DFT results

* As2 Cd1 Cs2 Mg1 (P-4m2, #115): DFT-r2SCAN conduction-band effective mass 0.20 m_e
* P1 S1 Se1 Zr2 (P2/m, #10): rVV10 formation energy from the elements -1.4 eV atom⁻¹
* Al2 Ge1 Mg1 N4 (I-42m, #121): OFR2 (remark: doubtful) direction-averaged hole mass mh (harmonic mean) 0.706 m_e
* Au2 In2 S3 Se1 (C2, #5): DFT-r2SCAN (remark: without LO-TO splitting) highest optical phonon frequency at Γ 341 1/cm
* Hg1 Te5 Zn4 (I-4m2, #119), [100]–[001] shear strain: +1.2%: PET-OMat-S (machine-learned potential) (remark: without LO-TO splitting) highest optical phonon frequency at Γ 185 1/cm
* Ba1 O6 W1 Zr1 (P312, #149): DFT-PBEsol conduction-band effective mass 2.21 m_e
* chalcopyrite AgGaTe2: DFT-PBEsol (remark: doubtful: the gap is so narrow that the bands may be inverted) conduction-band effective mass 0.03 m_e
* Ge1 O2 (Pa-3, #205): DFT-HSE06 volume 9 Å3/atom [expt.: Ge1 O2 (P42/mnm): volume 9.22 Å³/atom (diffraction)]
* Y1 Zn5 (P6/mmm, #191): TM formation energy from the elements -0.3 eV atom⁻¹
* C2 Zr3 (C2/m, #12): DFT-PBEsol ΘD (elastic) 552.4 K
* B2 N1 P1 (P3m1, #156), (11-20) biaxial strain, ε∥ = +3%, ε⊥ = 0: DFT-PBEsol calculated Eg^dir 0.446 eV
* Cu5Al (Cmmm), on the lattice of Ni5Al: DFT-r2SCAN ⟨dNN⟩ 2.467 Å, average of the 12 shortest interatomic distances from the Cu site 2.481 Å
* Mg1 Rh1 Zn1 (Amm2, #38), (100) biaxial strain, ε∥ = +3%, ε⊥ = 0: PET-OMAD-S (machine-learned potential) lowest zone-center optical phonon frequency (negative if imaginary) 66.14 1/cm
* Pb1 Se1 Sn1 Te1 (Amm2, #38): r²SCAN+rVV10 maximum distance from Se to its first-shell neighbors 2.674 Å
* 27R-SiC (R3m), -1.6% biaxial strain in the (0001) plane: DFT-r2SCAN lowest zone-center optical phonon frequency (negative if imaginary) 103.2 1/cm, average high-frequency dielectric constant 6.559, long-wavelength index of refraction (isotropic average) 2.561, optical birefringence (extraordinary minus ordinary) 0.072 [expt.: unstrained SiC (2H, P63mc): refractive index 2.6686 (at 500 nm); unstrained SiC (phase not stated): electronic permittivity 6.7 (table mostly at 300 K), size of the birefringence 0.043 (single crystal, at 589 nm)]
* cubic SnP: DFT-r2SCAN volume 21 Å3/atom